crystal & symmetry & system & expt. & method & electron work function [eV] \\
\hline
FeCo$_3$Ni$_3$ & No. 176 & (21$\bar{3}$0) face & - & r2SCAN & 4.7 \\
Ac$_3$SiTe$_2$ & No. 70 & (102) face & - & r2SCAN+rVV10 & 2.8 \\
rock-salt ZrAs & - & (100) face & - & r2SCAN & 3.8 \\
ThUC$_2$ & No. 166 & (10$\bar{1}$7) face & - & r2SCAN & 2.5 \\
cubic Laves phase SrAl$_2$ & - & (211) face & - & r2SCAN & 3.3 \\
FeTi4S8 & C2/m & (11-1) surface & - & r2SCAN & 5.0 \\
Cr$_3$GeC & No. 63 & (130) face & - & r2SCAN & 4.6 \\
ScIr$_2$B$_2$ & No. 139 & (112) face & - & r2SCAN & 3.9 \\
Ti$_6$GeN & No. 166 & (10$\bar{1}$4) face & - & r2SCAN & 3.9 \\
V$_8$Ga & No. 148 & (12$\bar{3}$2) face & - & r2SCAN & 3.7 \\
TaFeB$_3$ & No. 63 & (010) face & - & r2SCAN & 4.3 \\
tetragonal Fe$_2$B & - & (101) face & Fe2B (I4/mcm): work function = 3.3 eV & r2SCAN & 4.1 \\
Magnéli phase V$_5$O$_9$ & No. 2 & (10$\bar{2}$) face & - & r2SCAN+rVV10 & 5.0 \\
B20 MnSi & P213 & (100) surface & - & r2SCAN & 4.4 \\
TbCuSi2 & Cmcm & (170) surface & - & r2SCAN & 4.2 \\
CaRh$_3$B$_2$ & No. 191 & (30$\bar{3}$1) face & - & r2SCAN & 3.8 \\
La2Au2Cd & P4/mbm & (201) surface & - & r2SCAN & 3.1 \\
Ni3Si & P63/mmc & (30-31) surface, no spin & - & r2SCAN & 4.9 \\
La$_6$TaO$_{12}$ & No. 148 & (0001) face & - & r2SCAN & 5.7 \\
Y$_3$Pt & No. 62 & (031) face & - & r2SCAN & 3.3 \\
Ti$_5$S$_8$ & No. 12 & (11$\bar{1}$) face & - & r2SCAN & 4.8 \\
hexagonal FeGe & - & (0001) face & - & r2SCAN & 5.0 \\
A15 V$_3$Si & - & (111) face & V3Si (A15 (beta-tungsten structure), Pm-3n): work function = 4.4 eV ((001) face, previous measurement quoted) & r2SCAN & 3.9 \\